DFT results

Al1 As1 In1 P1 (Pmm2, orthorhombic) by PBE0@PBE => calculated min. direct gap 2.238 eV
H8 Li2 Ti1 Zn1 (P-1, triclinic) by PBE0 => calculated min. direct gap 3.139 eV
MgSnZn2O4 (Cm), +4.5% uniaxial strain along [001], other dimensions held by HSE06@PBE => calculated min. direct gap 2.883 eV
B3 zinc(II) oxide, [111] axis strained uniaxially by +1.5% by HSE06@PBE => calculated min. direct gap 2.410 eV [lab value: unstrained ZnO (zinc blende, F-43m): band gap = 3.27 eV]
6H-silicon carbide by WC => calculated min. direct gap 3.037 eV [lab value: SiC (3C, F-43m): smallest direct gap = 6.0 eV (298 K)]
Mo1 S2 Se2 W1 (P3m1, trigonal) by GFN1-xTB (tight binding) => calculated min. direct gap 0.652 eV [lab value: Mo1 S2 Se2 W1 (alloy, P63/mmc): optical gap = 1.74 eV (nanostructure, UV-Vis absorbance)]
smithsonite (zinc carbonate), biaxially strained by +1.5% in the (0001) plane by GLLB-SC => calculated min. direct gap 7.067 eV
β-silicon nitride, initial symmetry P63/m by HSE06 => calculated min. direct gap 5.936 eV [lab value: Si3N4 (γ, spinel, Fd-3m): band gap = 5.05 eV (direct)]
Al2 Bi1 Lu1 O6 (Fm-3m, cubic), under an applied pressure of 6 GPa by r²SCAN => calculated min. direct gap 3.209 eV
Sb2SeTe2 (R3m) by PBE+D3(BJ) => calculated min. direct gap 0.199 eV [lab value: Sb2SeTe2 (R-3m): band gap = 0.34 eV (296 K, optical transmission)]
ordered BaSe0.5S0.5 (P4/mmm, tetragonal), (001) biaxial strain, ε∥ = +3.6%, ε⊥ = 0 by GW (G0W0@LDA) => calculated min. direct gap 3.234 eV
ordered Hf0.5Zr0.5O2 (Cmmm, orthorhombic) by SCAN => calculated min. direct gap 4.241 eV
AlPN2, sheet, +0.8% biaxial strain in its plane by r²SCAN => calculated min. direct gap 2.417 eV
2H-Si0.5Ge0.5 by GFN1-xTB (tight binding) => calculated min. direct gap 1.050 eV
ordered Mo0.25W0.75S2 (R3m, rhombohedral), biaxially strained by -0.75% in the (0001) plane by PBE+D3(BJ) => calculated min. direct gap 1.562 eV [lab value: Mo0.25W0.75S2 (alloy, P63/mmc): optical gap = 1.9 eV (1 layer, reflectance contrast at room temperature)]
ordered Hf0.5Ti0.5O2 (I-4m2, tetragonal), biaxially strained by +1% in the (001) plane by PBE+U => calculated min. direct gap 2.730 eV